First-principles data

Au3Cd4 in Immm, #71 was studied in DFT-r2SCAN, where its mean atomic volume equals 19.3 A^3/atom.
Within DFT-HSE06, tetragonal calcium titanate in I4/mcm, #140 (under uniaxial strain of +1.5% in the [110] direction, other dimensions fixed) is found to have a wavenumber of the lowest-lying optical phonon at the Brillouin zone centre (negative if imaginary) of -148.2 cm^-1.
Within HSE06+D3, RuO4 (ruthenium tetroxide) in C2/c, #15 is found to have a calculated direct gap Eg,dir of 3.928 eV.
AgCu7 in R-3m, #166 was studied in EAM (force field), where its second-order elastic constant C44 equals 25.75 GPa, its isotropic Poisson ratio (VRH) equals 0.394, its polycrystalline longitudinal sound velocity equals 4.162 km/s, its S-wave velocity of the polycrystalline material equals 1.744 km/s and its Debye temperature ΘD from the average sound velocity equals 251.6 K.
Within optB88-vdW, MnFeGe in Pmmn, #59 (+2.4% (001) biaxial strain, out-of-plane dimension fixed) is found to have a D(E) averaged from about 0.2 eV below to about 0.2 eV above EF of 0.586 states/eV per atom, a spin polarisation of the electronic states near the Fermi level of -45.01 % and a largest on-site spin moment of 2.893 μB.
Within DFT-HSE06, CsTlF2 in Amm2, #38 (lattice fixed to that of RbTlF2) is found to have a calculated band gap of 4.14 eV.
Zn2Hg2SSe3 in P3m1 (+2.4% biaxial strain in the (0001) plane) was studied in GAM, where its strain energy Es equals 6.950 meV atom⁻¹ and its mean in-plane stress (negative in compression) equals 1.739 GPa.
Within DFT-HSE06, Cs3SO4F in P-43m, #215 is found to have a calculated direct gap Eg,dir of 6.164 eV, a Hill-averaged shear modulus GH of 11.39 GPa, a modulus of elasticity (Hill average) of 29.59 GPa, a second-order elastic constant C11 of 39.14 GPa, a second-order elastic constant C12 of 17.25 GPa and a second-order elastic constant C44 of 11.70 GPa.
Within DFT-r2SCAN, Pb5Ge6C in P3m1, #156 (lattice fixed to that of Sn5Ge6C) is found to have a reflectance R at λ = 589 nm of 43.50 %, a n at 589 nm of 3.683, an imaginary refractive index (589 nm) of 2.036, a n at 193 nm of 0.845 and an imaginary refractive index (193 nm) of 2.288.
Bi3MnFeSb3O14 in R-3m was studied in DFT-PBEsol (remark: not the ground state), where its mean atomic volume equals 12.9 A^3/atom.
Within DFT-HSE06, GaAlNSb in Cm (Cm order with 58% unlike pairs) (remark: doubtful: a label or description may not fit the structure that was computed) is found to have a calculated band gap of 0.00 eV.
C5H4N2O2 in P2_1/m, #11 (at 1 gigapascals) was studied in HSE06+D3(BJ), where its calculated band gap equals 4.34 eV.
Within optB86b-vdW, VGe2 in P6222 (remark: doubtful: the average over energy may be far from the value at the Fermi level itself, and can even change the other way) is found to have a D(E) averaged from about 0.2 eV below to about 0.2 eV above EF of 0.627 states/eV per atom.
Within SevenNet-l3i5 (machine-learned potential), Ti3SnC in Pm-3m, #221 is found to have an incompressibility of 164 GPa.
Within DFT-r2SCAN, FeGe2 (iron digermanide) in P4_2/mnm, #136 is found to have a calculated band gap of 0.27 eV. Experimentally, FeGe2 (I4/mcm) has a band gap of 0 eV (metallic, no gap).
Within MVS, ZrV2Te4 in Cm is found to have a largest on-site spin moment of 2.560 μB.